Simulation summary

Crystal; Symmetry; System; experiment; Theory; Remark; Result
TiSiC₂; P3m1; at a pressure of 12 GPa; -; DFT-PBE; without LO-TO splitting; maximum zone-center phonon frequency (no LO-TO splitting) 848 cm-1
α-quartz SiO2; P3221; +3% uniaxial strain along [0001], other dimensions held; SiO2 (amorphous): electron mass = 0.5 m_e (film, tunnelling effective mass, thermally grown thin oxide, Fowler-Nordheim tunnelling); PW91; -; average electron effective mass 0.51 m_0
Fe₃Co₂Ni; P2/m; -1% (100) biaxial strain; -; MEAM (force field); -; mean atomic volume 11.5 Å³/atom
CdZnTe₂; P3m1; -; -; DFT (LDA); -; hole eff. mass (directional harmonic avg.) 0.187 m_0
NaTlF₄; R-3m; -; -; GW (G0W0 from PBE); -; calculated band gap 5.31 eV
RbCuTiN₂; P-4m2; under uniaxial strain of -1.5% in the [100] direction; -; DFT-PBEsol; -; average electron effective mass 0.42 m_0
Ge2BiSbTe5; Cm; -0.8% biaxial strain in the (001) plane; -; DFT-PBEsol; -; mean atomic volume 30.1 Å³/atom
cubic K₂SiF₆; -; -; optical gap = 9.6 eV (powder, 7.3 K, exciton peak in synchrotron VUV luminescence excitation spectrum); PBE0@PBE; -; calculated direct gap Eg,dir 10.69 eV
rutile MgF2; P42/mnm; -; band gap = 12.2 eV; DFT-PBEsol; -; calculated direct gap Eg,dir 6.871 eV
CoNi3GeSi3; Pm; +3% biaxial strain in the (010) plane, other dimensions held; -; WC; -; calculated band gap 0.00 eV
In2PCl; P-6m2; -; -; DFT (LDA); doubtful: the gap is so narrow that the bands may be crossed or inverted; calculated direct gap Eg,dir 0.025 eV
Ti₃Co₃Ge₂Si; P-6; -; -; DFT (LDA); doubtful: it includes the strain energy of another functional's geometry; formation energy per atom -0.73 eV/atom
Hf₂CSi; R-3m; at a pressure of 2 GPa; -; optB88-vdW; -; mean atomic volume 15.5 Å³/atom
Sc₂AlN₃; I4/mmm; -; -; DFT-PBE; -; mean atomic volume 10.7 Å³/atom
hexagonal BN; -; -1.5% (0001) biaxial strain; unstrained BN (P63/mmc): volume = 9.04 Å³/atom (diffraction); DFT (LDA); -; mean atomic volume 8.5 Å³/atom
Na2Li2OSe; R3m; on the lattice of Na2Li2OTe; -; DFT-PBEsol; -; calculated band gap 1.39 eV
Sr₂HfTiO₆; P4/mmm; at a pressure of 3 GPa; -; optB88-vdW; doubtful; hole eff. mass (directional harmonic avg.) 1.213 m_0
Cr3Co4CuO12; Im-3; -; -; DFT-r2SCAN; -; net spin moment 0.35 μ_B/atom
NaAgCl₂; P4/mmm; +1.6% (110) biaxial strain; -; DFT-PBEsol; -; εs 11.0
Na₂Al₂SiAs; P4mm; -; -; revTPSS; doubtful; electronic DOS in a window of about ±0.2 eV centered on the Fermi energy 0.293 states/eV per atom
CdMgSSe; P3m1; +1% biaxial strain in the (11-20) plane; -; DFT-PBEsol; -; "hole eff. mass (directional harmonic avg.) 0.395 m_0; strain energy 1.133 meV atom⁻¹; mean in-plane stress σ∥ (positive = tensile) 0.738 GPa"
IrCo₄Si₁₀; I4/mmm; -; -; DFT-PBE; -; mean atomic volume 13.3 Å³/atom
TiNb₄Ru₅; P4/mmm; -; -; rSCAN; doubtful: it includes the strain energy of another functional's geometry; formation energy per atom -0.36 eV/atom
NaInO2; R-3m; +1.6% biaxial strain in the (0001) plane; -; DFT-PBE; -; "lowest zone-center optical phonon frequency (negative if imaginary) 134.3 cm-1; average ε∞ 4.036; orientationally averaged refractive index in the long-wavelength limit 2.009"
WTaS3Se; P3m1; -; -; PBE+D3(BJ); -; "crystal density 7.982 g/cm³; mean NN distance 2.457 Å; cell length a 3.256 Å; cell parameter along the c axis 12.23 Å; average Ta-site bond length (6 nearest neighbors) 2.508 Å"
Li4PbSe2I2; P4/mmm; -; -; DFT-PBEsol; -; lowest zone-center optical phonon frequency (negative if imaginary) 11.92 cm-1
InGa₃Se₄; P3m1; -1.5% (0001) biaxial strain; -; PBEsol+D3; -; "hole eff. mass (directional harmonic avg.) 0.213 m_0; strain energy 4.017 meV atom⁻¹; mean in-plane stress σ∥ (positive = tensile) -1.710 GPa"
LaCaAlTiO₆; F-43m; -; -; DFT-PBEsol; without LO-TO splitting; maximum zone-center phonon frequency (no LO-TO splitting) 841 cm-1
Mg₂InGa₃O₈; R-3m; +1.6% (0001) biaxial strain; -; HSE06@PBE; -; calculated band gap 4.12 eV
Ti₈Si₇Ge; P2/m; under uniaxial strain of -1.2% in the [100] direction; -; PET-OMAD-S (machine-learned potential); doubtful; "strain energy 0.281 meV atom⁻¹; uniaxial stress σ (positive in tension) -0.463 GPa"
L12 Ag3Au; Pm-3m; -; -; PBE+D3(BJ); -; lowest zone-center optical phonon frequency (negative if imaginary) 107.7 cm-1
IrPt₃Ni₄Si₈; Pm; under uniaxial strain of +0.8% in the [100] direction; -; DFT-PBEsol; -; "cell length a 7.890 Å; lattice constant b 3.471 Å; cell parameter along the c axis 7.854 Å; crystal density 9.588 g/cm³; mean NN distance 2.330 Å; min. Si–1NN distance 2.253 Å"